Computed values

* AuGeNbO5 (space group #143): DFT (r2SCAN) average volume per atom 12.0 A^3/atom
* AgSc2O2(PO4) (space group #2): r2SCAN+rVV10 average volume per atom 11.8 A^3/atom
* Cu4O (space group Pma2): DFT (r2SCAN) average volume per atom 12.1 A^3/atom
* MgNiGe3As4 (space group P21): r2SCAN+rVV10 average volume per atom 20.9 A^3/atom
* Ni2C (space group #166): DFT (r2SCAN) average volume per atom 10.4 A^3/atom
* GeBN2Cl (space group #1): r2SCAN+rVV10 average volume per atom 17.2 A^3/atom
* CoS (space group #129): r2SCAN+rVV10 average volume per atom 15.7 A^3/atom [experiment: CoS (P63/mmc): volume 12.66 Å³/atom (diffraction)]
* NASICON-type V2(SO4)3: r2SCAN+U average volume per atom 12.9 A^3/atom